{"compound": "Sc₃SbTe₆", "space_group": "R3m, #160", "method": "PET-MAD-S 1.6 (machine-learned potential)", "remark": "doubtful: it includes the strain energy of another functional's geometry", "energy of formation [eV per atom]": -1.07}
{"compound": "LaYSc₂O₆", "space_group": "P3̄m1, #164", "method": "DFT-PBEsol", "remark": "doubtful: it includes the strain energy of another functional's geometry", "energy of formation [eV per atom]": -3.66}
{"compound": "manganese distannide (MnSn₂)", "space_group": "Fddd, #70", "method": "DFT-PBE", "remark": "not the ground state", "energy of formation [eV per atom]": 0.02, "expt.": "MnSn2 (tetragonal, I4/mcm): formation enthalpy = -27.4 kJ/mol (298 K)"}
{"compound": "AgBaF₃", "space_group": "Pm3̄m, #221", "method": "PET-MAD-S 1.6 (machine-learned potential)", "energy of formation [eV per atom]": -2.66}
{"compound": "Tb2Mn12P7", "space_group": "P-6", "method": "DFT-PBE", "energy of formation [eV per atom]": -0.71}
{"compound": "Sm3FeSi2", "space_group": "Pnma", "method": "DFT-PBE", "energy of formation [eV per atom]": -0.54}
{"compound": "Pb₄SnS₃Te₂", "space_group": "I4mm, #107", "method": "TPSS", "remark": "doubtful: it includes the strain energy of another functional's geometry", "energy of formation [eV per atom]": -0.40}
{"compound": "AgSe", "space_group": "Fm3̄m, #225", "method": "DFT-PBEsol", "remark": "doubtful: it includes the strain energy of another functional's geometry", "energy of formation [eV per atom]": -0.02}
{"compound": "GePb6C", "space_group": "Pm", "method": "SCAN", "remark": "doubtful: it includes the strain energy of another functional's geometry", "energy of formation [eV per atom]": 0.41}
{"compound": "Fe₂CoPdB₄", "space_group": "Pm, #6", "method": "PET-OMat-S (machine-learned potential)", "energy of formation [eV per atom]": -0.22}
{"compound": "MgLaLuS4", "space_group": "I4mm", "method": "MACE-MPA-0 (machine-learned potential)", "energy of formation [eV per atom]": -1.62}
{"compound": "AgY₃S₃TeSe", "space_group": "P6̄, #174", "method": "rSCAN", "remark": "doubtful: it includes the strain energy of another functional's geometry", "energy of formation [eV per atom]": -1.43}
{"compound": "tungsten triselenide (WSe₃)", "space_group": "P4/nmm, #129", "method": "DFT (LDA)", "remark": "doubtful: it includes the strain energy of another functional's geometry", "energy of formation [eV per atom]": 0.30}
{"compound": "Tl₂InSbS₄", "space_group": "P4̄2m, #111", "method": "DFT-r2SCAN", "remark": "doubtful: it includes the strain energy of another functional's geometry", "energy of formation [eV per atom]": -0.32}
{"compound": "PrAuPb", "space_group": "P6₃/mmc, #194", "method": "PET-OMat-S (machine-learned potential)", "energy of formation [eV per atom]": -0.59}
{"compound": "Cu₂NiSn", "space_group": "Amm2, #38", "method": "DFT-PBEsol", "energy of formation [eV per atom]": -0.10, "expt.": "Cu2NiSn (alloy, Fm-3m): formation enthalpy = -56.39 kJ/mol, or -0.1461 eV/atom (298 K, tin solution drop calorimetry)"}
{"compound": "PbSi₇", "space_group": "R3m, #160", "method": "DFT-r2SCAN", "energy of formation [eV per atom]": 0.18}
{"compound": "tetragonal SrTiO3", "space_group": "I4/mcm", "method": "DFT-PBEsol", "remark": "doubtful: it includes the strain energy of another functional's geometry", "energy of formation [eV per atom]": -3.23, "expt.": "SrTiO3 (cubic, Pm-3m): formation enthalpy = -1670.7 kJ/mol (298 K)"}
{"compound": "TiWO₅", "space_group": "I4mm, #107", "method": "DFT-PBE", "energy of formation [eV per atom]": -2.41}
{"compound": "VTaSe4", "space_group": "P-6m2", "system": "spins ferromagnetic", "method": "DFT-PBE", "remark": "doubtful: it includes the strain energy of another functional's geometry", "energy of formation [eV per atom]": -0.73}
{"compound": "PtZnGa₂", "space_group": "P3̄m1, #164", "method": "optB88-vdW", "energy of formation [eV per atom]": -0.33}
{"compound": "PdSe", "space_group": "P63/mmc", "method": "DFT-PBEsol", "energy of formation [eV per atom]": -0.30}
{"compound": "antiperovskite MgCNi₃", "method": "r2SCAN+rVV10", "remark": "doubtful: it includes the strain energy of another functional's geometry", "energy of formation [eV per atom]": -0.12}
{"compound": "ordered AlAs₀.₅Sb₀.₅", "space_group": "P4̄m2, #115", "method": "DFT-r2SCAN", "energy of formation [eV per atom]": -0.41}
{"compound": "WNbC₂", "space_group": "R3̄m, #166", "method": "DFT-PBE", "energy of formation [eV per atom]": -0.22}
{"compound": "Fe7Sn4", "space_group": "P-6m2", "method": "DFT-PBE", "energy of formation [eV per atom]": 0.16}
{"compound": "Y₃Sc₂InSb₆", "space_group": "P3m1, #156", "method": "WC", "remark": "doubtful: it includes the strain energy of another functional's geometry", "energy of formation [eV per atom]": -0.88}
{"compound": "Mg₁₄CdSb", "space_group": "P6̄m2, #187", "method": "DFT-r2SCAN", "energy of formation [eV per atom]": -0.05}
{"compound": "C₃GeSi₆", "space_group": "R3m, #160", "method": "DFT-PBE", "energy of formation [eV per atom]": 0.33}
{"compound": "In₃B₂AlSb₆", "space_group": "C222, #21", "method": "SevenNet-0 (machine-learned potential)", "remark": "doubtful: it relaxed to a cell whose proportions differ from the given one's by over 8%", "energy of formation [eV per atom]": 0.16}
{"compound": "SbAlPAs", "space_group": "P3m1, #156", "method": "DFT-PBE", "energy of formation [eV per atom]": -0.04}
{"compound": "Ta₅NbC₃", "space_group": "Cm, #8", "method": "optB88-vdW", "remark": "doubtful: it includes the strain energy of another functional's geometry", "energy of formation [eV per atom]": -0.62}